Simulation summary

formula	space group	system	method	remark	result	measured
rock-salt GaN	Fm-3m	+4.5% biaxial strain in the (110) plane, other dimensions held	HSE06	-	calculated E_g^dir 2.769 eV; energy relative to the unstrained structure 66.87 meV atom⁻¹; average in-plane stress (tensile positive) 23.09 GPa	unstrained GaN (2H, P63mc): band gap 3.39 eV (300 K)
Ti2W2C3	C2/m	-	PBEsol	-	bulk modulus 267 GPa	-
Cu3Li	Pm-3m	shear strain of +1.2% between the [110] and [001] directions	PBEsol	doubtful	⟨v_F⟩ 7.469 10⁵ m/s	-
Mg3O4Zn	Pmmm	-1% uniaxial strain parallel to [010]	DD-RSH-CAM	-	calculated E_g^dir 7.187 eV	-
CdSe2Zn	R3m	(0001) in-plane biaxial strain of +2%, no out-of-plane cell relaxation	PBEsol	-	energy relative to the unstrained structure 6.842 meV atom⁻¹; average in-plane stress (tensile positive) 2.345 GPa	-
Sc2Zr2O7	Fd-3m	-	HSE06	-	crystal density 4.837 g/cm3; mean NN distance 2.098 angstrom; length of lattice vector a 10.18 angstrom; average of the 8 shortest interatomic distances from the Sc site 2.332 angstrom	-
Cl4K2Se	I4/mmm	-	r2SCAN	doubtful	direction-averaged hole mass m_h (harmonic mean) 5.676 m₀	-
bcc Mo	-	+1.6% equibiaxial strain in (110)	r2SCAN+D3(BJ)	-	calculated energy gap 0.00 eV	unstrained Mo (Im-3m): band gap 0 eV (a metal, no gap)
S3Sc2	Immm	-	r2SCAN	-	bulk modulus 64 GPa	-
CdRhF6	R-3	-	HISS	-	maximum local spin moment 0.720 μB	-
AgPd	Fddd	-	vdW-DF3-opt1	-	density of states within about 0.4 eV of the Fermi energy 0.578 states/eV per atom	-
Mg2BiSbO6	R-3	-	PBEsol+U+D3(BJ)	-	direction-averaged hole mass m_h (harmonic mean) 2.158 m₀; polycrystalline shear modulus in the Voigt-Reuss-Hill approximation 78.63 GPa; Young's modulus (Voigt–Reuss–Hill average) 201.0 GPa; C11 266.9 GPa; C12 103.6 GPa	-
C4CaY	Cmmm	+3% uniaxial strain parallel to [001]	PET-MAD-S 1.6 (machine-learned potential)	-	cell volume per atom 15.1 Å^3/atom	-
CrCuO2	Cmcm	at 3 GPa	MACE-MPA-0+D3(BJ) (machine-learned potential)	doubtful: it relaxed to a cell whose proportions differ from the given one's by over 8%	cell volume per atom 11.0 Å^3/atom	CrCuO2 (R-3m) at ambient pressure: volume 10.91 Å³/atom (diffraction)
LaZnCu4	F-43m	on the lattice of LaAuCu4	r2SCAN	-	mean NN distance 2.673 angstrom; average of the 16 shortest interatomic distances from the Zn site 3.031 angstrom	-
AlAs2Ga2N	I-4m2	at 10 GPa	SOGGA11	without LO-TO splitting	highest Γ-point phonon frequency 502 1/cm	-